Computed values

crystal; symmetry; case; experimental value; functional; volume calculated with the RPBE functional [Å³ per atom]; formation energy computed using the RPBE functional [eV atom⁻¹]
In₆WO₁₂; R3̄; compare: mixture; volume = 12.19 Å³/atom (diffraction); RPBE; 13.13; -1.497
Ba₃Ge₅; Cmcm; compare: mixture; -; RPBE; 30.71; -0.535
ScGe₂ (scandium digermanide); Cmcm; compare: mixture; -; RPBE; 19.16; -0.525
LaPdSb₂; P4/nmm; compare: mixture; -; RPBE; 26.80; -0.869